Task: estimate the DFT (PBEsol) result for tetragonal ordered HgSn$_{0.5}$Si$_{0.5}$As$_2$ (I$\bar{4}$) (+2% equibiaxial strain in (001)) (remark: without LO-TO splitting).
Answer: maximum zone-center phonon frequency (no LO-TO splitting) 352 cm-1

Q: What does mBEEF give for orthorhombic Ti$_2$MoSi$_6$ (C222) (lattice fixed to that of W$_2$MoSi$_6$)?
A: The D(E) averaged from about 0.2 eV below to about 0.2 eV above E$_F$ is 0.288 states/eV per atom.

Task: estimate the r2SCAN+rVV10 result for monoclinic ordered Al$_{0.5}$In$_{0.5}$Se$_2$ (C2/m).
Answer: mean atomic volume 24.3 Å³ per atom

Task: estimate the r2SCAN+D3(BJ) result for rhombohedral perovskite LaAlO$_3$.
Answer: mean clamped-ion dielectric constant 4.405, n$_{avg}$ (long-wavelength limit, mean over directions) 2.099 and optical anisotropy Δn (n$_e$ − n$_o$) -0.011
As measured, it has an electronic permittivity of 4.51 (perovskite, single crystal, FTIR reflectivity with factorized TO-LO fit) and a refractive index of 2 (at 1240 nm, spectroscopic ellipsometry).

Task: estimate the DFT (PBEsol) result for cubic LiZnP (F$\bar{4}$3m) (-3% equibiaxial strain in (111)) (remark: without LO-TO splitting).
Answer: maximum zone-center phonon frequency (no LO-TO splitting) 414 cm-1
In experiments on unstrained LiZnP (F-43m), the highest zone-centre phonon is 363 cm⁻¹ (Raman scattering).

Q: What does HSE12 give for YInCO (R-3m)?
A: The mean atomic volume is 15.5 Å³ per atom.

Q: What does r2SCAN+SOC give for tetragonal RuLiZn$_2$ (P4/mmm)?
A: The D(E) averaged from about 0.2 eV below to about 0.2 eV above E$_F$ is 0.385 states/eV per atom.

Task: estimate the DFT (PBEsol) result for hexagonal ThTl$_2$F$_6$ (P$\bar{6}$2m).
Answer: static k value 20.2

Task: estimate the PET-MAD-S 1.6+D3(BJ) (machine-learned potential) result for rhombohedral ordered AlSe$_{0.5}$S$_{0.5}$ (R3m).
Answer: min. optical phonon freq. at Γ (imag. as negative) 79.14 cm-1

Task: estimate the HSE06 hybrid DFT result for tetragonal CaAl$_2$Se$_4$ (I$\bar{4}$2m).
Answer: theoretical bandgap energy 2.66 eV

Q: What does r2SCAN+rVV10 give for monoclinic Ba$_2$Cu$_3$AgO$_4$ (C2/m)?
A: The mean atomic volume is 16.7 Å³ per atom.

Q: What does SOGGA give for tetragonal BeZnSe$_2$ (P$\bar{4}$m2) (+1% uniaxial strain parallel to [001])?
A: The mean atomic volume is 19.4 Å³ per atom.